high-temperature clinoenstatite (MgSiO3) (space group C2/c), (001) surface, 9.8 Å film | HSE06@PBE | ionization potential (IP) 7.53 eV
TaNSe (space group P2_1/c), (010)-oriented surface, 11.5 Å film | DFT (PBEsol) | ionization potential (IP) 5.90 eV
silver copper indium sulfide (AgCuIn2S4) (space group I-4), (100)-oriented surface, 8.4 Å film | hybrid DFT (HSE06) | ionization potential (IP) 5.62 eV
sodium bismuth sulfide (NaBiS2) (space group Fdd2), (100)-oriented surface, 9.9 Å film | DFT (PBE) | ionization potential (IP) 4.69 eV
BN, sheet | hybrid DFT (HSE06) | ionization potential (IP) 6.63 eV
PbSiGe2 (space group R3m), (11-20)-oriented surface, 4.2 Å film | DFT (PBE) | ionization potential (IP) 4.70 eV
YNbO4 (space group P21), (001) surface, 5.3 Å film | DFT (PBE) | ionization potential (IP) 3.58 eV
GeSiN2O (space group P2_1), (001)-oriented surface, 4.8 Å film | DFT (PBEsol) | ionization potential (IP) 6.55 eV
CdZn2S2Se (space group P3m1), (11-20)-oriented surface, 3.9 Å film | HSE06@PBE | ionization potential (IP) 6.75 eV
baddeleyite (ZrO2), (010)-oriented surface, 10.4 Å film | DFT (PBE) | ionization potential (IP) 3.61 eV
zinc-blende GaP (space group F-43m), (110) surface, 11.6 Å film | DFT (PBE) | ionization potential (IP) 5.31 eV [measured: ionisation energy = 6.01 eV ((110) face)]
InGaSSe (space group Cm), sheet, 2 layers | rev-vdW-DF2 (remark: doubtful) | ionization potential (IP) 5.98 eV
Zn2SSe (space group Pmc21), (010) surface, 6.8 Å film | HSE06@PBE | ionization potential (IP) 6.38 eV
ordered Cd0.5Zn0.5Te (space group R3m), (11-20)-oriented surface, 6.8 Å film | HSE06@PBE | ionization potential (IP) 5.74 eV
zirconium tin sulfide (ZrSn2S6), neutral S vacancy (VS) (next to 2 Sn and 1 Zr) in a sheet, 27-atom cell | PBE0@PBE (remark: doubtful) | ionization potential (IP) 6.83 eV
rhombohedral SbI3, sheet, 2 layers | PBE+D3(BJ) | ionization potential (IP) 6.02 eV
KAgSb2S4 (space group C2), (100) surface, 17.1 Å film | r2SCANh | ionization potential (IP) 5.47 eV
scandium tin oxide (Sc2SnO5) (space group Cmcm), (001)-oriented surface, 15.7 Å film | DFT (PBEsol) | ionization potential (IP) 5.35 eV
hafnium tin oxide (HfSnO4) (space group Cmmm), (100)-oriented surface, 10.2 Å film | optB88-vdW | ionization potential (IP) 7.54 eV
lithium silver fluoride (LiAgF2) (space group Pmn2_1), (100)-oriented surface, 4.7 Å film | DFT (PBEsol) | ionization potential (IP) 5.81 eV
ST12 Ge, (001)-oriented surface, 7.0 Å film, hydrogen-capped | DFT-LDA | ionization potential (IP) 4.85 eV
GaAlAsSb (space group P3m1), (11-20) surface, 4.2 Å film | DFT (PBEsol) | ionization potential (IP) 5.39 eV
GdYSb2 (space group R-3m), (11-20) surface, 4.4 Å film | DFT (PBE) | ionization potential (IP) 4.32 eV
gallium aluminum oxide (GaAlO3), (100) film, about 12 Å thick (on the ordered crystal's own axes) | DFT (PBE) | ionization potential (IP) 6.81 eV